Computed values

Q: What does PBE+D3(BJ) give for Al2As3BiGa2 (Pm, No. 6) (+0.5% uniaxial strain along [100])?
A: The calculated energy band gap is 0.0 eV.

Task: estimate the GGA-PBE result for CdMgSe4Zn2 (Pm, No. 6) (+1.6% biaxial strain in the (001) plane).
Answer: calculated energy band gap 1.0 eV

Q: What does GW (G0W0@PBE) give for MoSSe (P-6m2) (+1% biaxial strain in the (0001) plane)?
A: The calculated energy band gap is 0.9 eV.
In experiments on MoSSe (P3m1), the optical gap is 1.78 eV (film, 1 layer, 0 K, photoluminescence of the neutral exciton).

Q: What does SCAN give for SnSiC2 (P63mc) (-0.5% uniaxial strain along [0001])?
A: The calculated energy band gap is 1.4 eV.

Task: estimate the r²SCAN result for Co3N4 (Fd-3m) (on the lattice of Co3O4) (remark: doubtful).
Answer: calculated energy band gap 0.0 eV

Q: What does r²SCAN give for MoN2Nb (P-3m1, No. 164)?
A: The calculated energy band gap is 0.0 eV.

Task: estimate the RPBE result for SrCaTi2O6 (Fm-3m).
Answer: calculated energy band gap 1.8 eV

Q: What does GW (G0W0@PBE) give for cubic perovskite magnesium metastannate?
A: The calculated energy band gap is 2.3 eV.
In experiments on MgSnO3 (phase not stated), the optical gap is 3.38 eV (film, direct allowed, spray-deposited from 1:1 Mg:Sn solution, annealed at 500 C, Tauc plot).